At the GFN1-xTB (tight binding) level, hcp palladium in P6₃/mmc (+4.5% shear strain between [1-100] and [0001]) shows a lowest optical phonon at the zone centre (negative if imaginary) of 57.24 cm⁻¹.
According to DFT (PBEsol), RhPd in R-3m (+0.75% biaxial strain in the (0001) plane) has a calculated band gap of 0.0 eV.
At the DFT (PBE) level, CoNbSi₂ in Pmmm shows a density of states within about 0.2 eV of the Fermi level of 0.761 states/eV per atom and a mean Fermi velocity of 3.039 10⁵ m/s.
According to rev-vdW-DF2, a sheet of PdNb2Te6 (-1.5% biaxial strain in its plane) has a work function of 4.7 eV.
According to DFT (r2SCAN), HfTi₂SiO₈ in Pm (+3% uniaxial strain along [010]) has a calculated band gap of 2.2 eV.
According to PET-MAD-S 1.6 (machine-learned potential), Ba₃Mg₂Zr₃Sb₁₀ in Amm2 has a formation energy of -0.6 eV per atom.
According to DFT (PBE), Pt₇FeNi₈ in Fmmm (on the lattice of Mn7FeNi8) has a magnetic moment of 0.5 μB per atom.
According to DFT (PBEsol), GST-225 in Cm (+2.4% biaxial strain in the (100) plane) has a volume of 31 Å³ per atom.
At the DFT (PBE) level, ZnAl₂ in P-3m1 (-2% biaxial strain in the (0001) plane) (remark: doubtful: the k-mesh, or the interpolation on it, may be too coarse) shows a lowest optical phonon at the zone centre (negative if imaginary) of 87.33 cm⁻¹.
At the PW91 level, BaCaRu₂O₆ in Imm2 (remark: doubtful: it includes the strain energy of another functional's geometry) shows a formation energy of -1.8 eV per atom.
At the WC level, Li8ZrO6 in R-3 shows a calculated band gap of 5.0 eV.
According to PBEsol+D3(BJ)-ATM, lithium hydroxide in P4/nmm (-1.6% uniaxial strain along [110]) has a volume of 8 Å³ per atom. Experimentally, unstrained LiOH (P4/nmm) has a volume of 9.08 Å³/atom (diffraction).
At the DFT (r2SCAN) level, Ta₃V₇Ge₆ in P-62m (+4.5% biaxial strain in the (10-10) plane) shows a density of states within about 0.4 eV of the Fermi level of 0.682 states/eV per atom.
According to DFT (PBE), ordered Sn₀.₇₅Ge₀.₂₅O₂ in Pmmm (+1.5% shear strain between [001] and [010]) has an electron effective mass of 0.16 electron masses.
At the DFT-LDA level, NaCuO in I4/mmm shows a hole mass (harmonic mean over directions) of 3.044 m_e.
At the PET-OMat-S (machine-learned potential) level, W₄NbC₅ in I4/mmm shows an elastic constant C44 of 48.66 GPa.